Calculated properties

Li6NiCl8 [Fm-3m] | MACE-MPA-0 (machine-learned potential) | compression modulus 32 GPa
NbWSe4 [P-3m1] | r²SCAN+D3(BJ) | ΔEf -0.78 eV per atom
Zn6WO8 [Fm-3m, #225] | DFT (LDA) (remark: doubtful) | lowest zone-centre optic mode frequency (negative when imaginary) 50.29 cm-1
ordered Sn0.125Ge0.875 [R3, #146], +3.6% equibiaxial strain in (0001) | PET-MAD-S 1.6 (machine-learned potential) | V/N 23.3 Å^3/atom
ZrSiO4 [Cmmm, #65], P = 6 GPa | rigid-ion Morse (force field) (remark: without LO-TO splitting) | highest Γ-point phonon frequency 1010 cm-1 [experiment: ZrSiO4 (zircon, tetragonal, I41/amd) at ambient pressure: highest zone-centre phonon 1008 cm⁻¹ (Raman spectroscopy)]
ordered W0.5Mo0.5Se2 [P-6m2, #187] | PBE0@PBE | calculated band gap 2.01 eV [experiment: W0.5Mo0.5Se2 (monolayer, P63/mmc): optical gap 1.57 eV (monolayer, 300 K, photoluminescence)]
Mg6S3SeTe2 [P3m1, #156] | PET-OMat-S (machine-learned potential) | compression modulus 43 GPa
KLiTaNbS6 [R3, #146] | DFT (LDA) | harmonic mean of the directional hole effective masses 1.042 m_0
MoReS3Se [Pm], +3% biaxial strain in the (001) plane, other dimensions held | PBE+D3(BJ) | electronic density of states near the Fermi level (within about 0.4 eV) 0.456 states/eV per atom | E_strained − E_unstrained 15.82 meV/atom | mean in-plane stress σ∥ (positive = tensile) 4.423 GPa
ordered GeS0.25Se0.75 [Pm, #6], +0.5% equibiaxial strain in (001) | rev-vdW-DF2 | V/N 23.1 Å^3/atom
K4PbTe3 [I4/mcm] | DFT-PBEsol | V/N 35.2 Å^3/atom
Sr2TiNbO6 [P4/mmm], +1.6% uniaxial strain along [110] | DFT (r2SCAN) | electronic density of states near the Fermi level (within about 0.2 eV) 0.201 states/eV per atom | E_strained − E_unstrained 2.376 meV/atom | longitudinal stress in uniaxial tension (+) or compression (−) 3.993 GPa
Ba2FeNbO6 [P4/mmm, #123], +1.6% equibiaxial strain in (110), other strain components zero | CHGNet 0.3.0 (machine-learned potential) | E_strained − E_unstrained 6.082 meV/atom | mean in-plane stress σ∥ (positive = tensile) 4.350 GPa
WReS2Se2, ultrathin sheet | r²SCAN+D3(BJ)-ATM+SOC (remark: doubtful) | valence band maximum below the vacuum level 4.32 eV
stannite Cu2HgSnS4 | DFT (r2SCAN) | V/N 21.3 Å^3/atom
ordered CdSe0.5Te0.5 [P-4m2, #115] | DFT (r2SCAN) | density 5.598 g/cm^3 | mean nearest-neighbour (NN) spacing 2.719 Å | unit-cell parameter a 4.498 Å | length of lattice vector c 6.323 Å | smallest separation between any cadmium atom and another atom 2.687 Å
TaWMoN3 [R3, #146] | PET-MAD-S 1.6 (machine-learned potential) | C44 123.2 GPa | Hill-averaged Poisson ratio 0.287 | polycrystalline longitudinal sound velocity 5.929 km/s | shear sound speed (polycrystalline) 3.242 km/s | Debye temperature derived from elastic moduli 494.1 K
ZrTi3Si2Ge2 [Pmmm, #47], P = 12 GPa | DFT (r2SCAN) | electronic density of states near the Fermi level (within about 0.2 eV) 0.488 states/eV per atom
LiAgGa2S4 [I-42m] | PET-OMat-S+D3(BJ) (machine-learned potential) | lowest zone-centre optic mode frequency (negative when imaginary) 59.29 cm-1
InGaN2 [Ima2] | PET-MAD-S 1.6 (machine-learned potential) | ΔEf -0.33 eV per atom
V6AlSb [Pm-3, #200], -3% equibiaxial strain in (111) | DFT-PBE | unit-cell parameter a 4.851 Å | density 6.634 g/cm^3 | mean nearest-neighbour (NN) spacing 2.439 Å | distance from aluminum to the closest atom in its first coordination shell 2.692 Å | longest Al–X distance (X = first-shell neighbor) 2.698 Å | (111) out-of-plane strain 4.168 %
ordered Ga1.5Al0.5O3 [Cm, #8], -2% strain applied along the [010] axis | DFT (LDA) | harmonic mean of the directional hole effective masses 3.663 m_0
Mg5ZnO6 [Cmmm, #65], P = 7.5 GPa | DFT (r2SCAN) | harmonic mean of the directional hole effective masses 0.821 m_0
fergusonite YNbO4 | DFT-PBE | V/N 12.6 Å^3/atom [experiment: volume 12.22 Å³/atom (diffraction)]